Simulation summary

[v2-sregTM] ThC, (001) film, about 8 Å thick, with Zr for the outermost Th: N(E) within ~0.2 eV of EF = 0.602 states/eV per atom
[r²SCAN] Cs2CuAuCl2Br4 [I4/mmm], (100) surface, 3.7 Å film: electron affinity = 5.08 eV
[r²SCAN] In3GaAl4P8 [P3m1]: theoretical width of the largest electronic gap close to EF = 1.244 eV, theoretical E_LUMO − E_HOMO = 1.244 eV
[GGA-PBEsol] CuAlSTe [Cc]: formation energy = -0.53 eV atom⁻¹
[HSE06] CaBa2S3(100) surface [Immm, orthorhombic], 6.4 Å thin film: theoretical direct gap Eg,dir = 2.048 eV
[LDA] Ti2N2S [P63/mmc, hexagonal], As(S), sublattice concentration 1/6: N(E) within ~0.4 eV of EF = 0.161 states/eV per atom
[AM05] Au2Pd9Cr [P4/mmm, tetragonal], In(Au), sublattice concentration 1/4 (remark: not the ground state; doubtful: it includes the strain energy of another functional's geometry): ΔE_sub = -1.60 eV
[r²SCAN] AlRuNbMg(110) surface [F-43m, cubic], 17.7 Å thin film: electron work function = 4.21 eV
[HSE06] Pb5STe4 [C2/m], (010) surface, 6.7 Å film: valence band maximum below the vacuum level = 4.60 eV
[SG4] V5Ge(100) surface [Cmmm, orthorhombic], 4.1 Å thin film (remark: doubtful: it includes the strain energy of another functional's geometry): surface energy = 2.54 J m-2
[HSE03] MnHf2O3 [P-62c, hexagonal]: net magnetization = 0.53 μB per atom
[HSE06] Y3Zn2Si4 [C2/m], (001) surface, 15.7 Å film (remark: doubtful: it includes the strain energy of another functional's geometry): surface energy = 1.18 J m-2
[GW (G0W0@r²SCAN)] beta-MgMoO4 [C2/m], P substituting for Mg (site 1 of 2), 25% P: theoretical width of the largest electronic gap close to EF = 2.720 eV, theoretical E_LUMO − E_HOMO = 2.720 eV; vs experimental value: MgMoO4 (C2/m): optical gap = 4.97 eV (the energy at which the edge's Urbach tails converge, from 100 to 500 K, by optical absorption, on a single crystal)
[HSE06] beta-CuCNS [P63mc, hexagonal], I(S), sublattice concentration 1/8 (remark: doubtful: it includes the strain energy of another functional's geometry): ΔE_sub = 2.21 eV
[r²SCAN] Sn3GaRh4La2 [C222, orthorhombic], As(Sn) (4-fold site), sublattice concentration 1/9: N(E) within ~0.4 eV of EF = 0.634 states/eV per atom
[r²SCAN+SOC] B2 AlGd(110) surface [Pm-3m, cubic], 7.6 Å thin film: electron work function = 3.58 eV
[N12-SX] CaO2 [Pna21], (010) surface, 3.6 Å film: valence band maximum below the vacuum level = 6.34 eV
[GGA-PBEsol] PdAuBi4 [P21/c], (010) surface, 10.2 Å film: surface energy = 0.42 J m-2
[r²SCAN] Nb3WSe8 [Cm], sheet, 1 layer: N(E) within ~0.2 eV of EF = 0.510 states/eV per atom
[TASK] Al2B4N5P [R3, rhombohedral], 2D sheet, 1-layer (remark: doubtful): electron affinity = 2.76 eV
[r²SCAN+D3(BJ)-ATM] ordered HfS1.5Se0.5 [P3m1, trigonal], substitutional vanadium impurity at the hafnium site (site 4 of 4), sublattice concentration 1/12 (remark: doubtful: the moment doesn't fit the electron count, so bands are partly filled on this k-mesh): net spin magnetic moment per cell = 1.254 μB, highest spin magnetic moment among all atomic sites = 1.434 μB
[PET-OMat-S (machine-learned potential)] Ti5Co4Al [P4/mmm], (101) surface, 11.3 Å film: surface energy = 2.11 J m-2
[PBEsol+D3] AlRbS2 [C2/c, monoclinic]: formation energy = -1.51 eV atom⁻¹
[GGA-PBEsol] Ga2PtMg6 [P-62m, hexagonal]: volume = 19.1 Å^3/atom
[r²SCAN] SnZn3Ca4(10-10) surface [R-3m, rhombohedral], 6.0 Å thin film: electron work function = 2.92 eV
[WC] In2MgSiO6 [I4/m, tetragonal]: electron effective mass = 0.21 m_0
[r²SCAN] WP [P-6m2, hexagonal]: volume = 14.5 Å^3/atom; vs experimental value: WP (Pnma): volume = 14.39 Å³/atom (diffraction)
[OFR2] HfNb2Cr2N5 [R3m], Mo substituting for Cr (site 1 of 2), 1 in 8 (remark: doubtful: it includes the strain energy of another functional's geometry): ΔE_sub = -0.10 eV
[vdW-DF3-opt1] Pb3SSeTe [P3m1, trigonal]: theoretical width of the largest electronic gap close to EF = 0.502 eV, theoretical E_LUMO − E_HOMO = 0.502 eV
[GGA-PBEsol] Ru5Ni3 [P-6m2], Ag substituting for Ru (site 2 of 3), 5% Ag: N(E) within ~0.4 eV of EF = 1.252 states/eV per atom
[r²SCAN+rVV10] Sr2NiH5 [I4mm], (100) surface, 5.2 Å film: N(E) within ~0.2 eV of EF = 0.400 states/eV per atom
[HSE06] Co3Ag2Cu2 [I4mm], (100) surface, 6.6 Å film: theoretical Eg = 0.00 eV